First-principles data

Crystal & Space group & System & Theory & Remark & Result & observed \\
\hline
UPS & P4/nmm & - & HISS & - & magnetic moment 0.67 Bohr magnetons per atom & saturation moment per atom 0.3433 μB (single crystal, 20 K, vibrating-sample magnetometry) \\
Mo2S3Se & R3m & As substituting for Se (site 1 of 2), 1 in 6 & r²SCAN & doubtful: it includes the strain energy of another functional's geometry & substitution energy 1.58 eV & - \\